First-principles data

Q: What does PET-OMat-S (machine-learned potential) give for AsO8PPb3 in R3m, no. 160 (P = 4 GPa)?
A: The mean atomic volume is 14 Å3/atom.

Task: estimate the PBE+U result for SrFeCrF7 (strontium iron chromium fluoride) in C2/c, no. 15.
Answer: mean atomic volume 13 Å3/atom

Q: What does PBEsol give for zirconium(III) nitride in P63/mmc, no. 194?
A: The mean atomic volume is 12 Å3/atom.
Experiment gives ZrN (Fm-3m) a volume of 11.99 Å³/atom (diffraction).

Task: estimate the r²SCAN result for AsCu3S4 in Pmn21, no. 31.
Answer: mean atomic volume 18 Å3/atom
Experimentally, it has a volume of 18.46 Å³/atom (diffraction).

Task: estimate the r²SCAN+D3(BJ) result for 2H-plumbous iodide in P-3m1, no. 164.
Answer: mean atomic volume 43 Å3/atom
Measurements on it find a volume of 41.79 Å³/atom (diffraction).

Task: estimate the PET-OMat-S+D3(BJ) (machine-learned potential) result for GaBP2 in R3m (-4.5% biaxial strain in the (0001) plane).
Answer: mean atomic volume 15 Å3/atom

Q: What does rev-vdW-DF2 give for PtZnO2 (platinum zinc oxide) in P4/nmm, no. 129 (biaxially strained by -0.75% in the (001) plane)?
A: The mean atomic volume is 12 Å3/atom.

Task: estimate the GFN1-xTB (tight binding) result for GeN4Si2 in Pm, no. 6 (biaxially strained by -0.8% in the (100) plane).
Answer: mean atomic volume 12 Å3/atom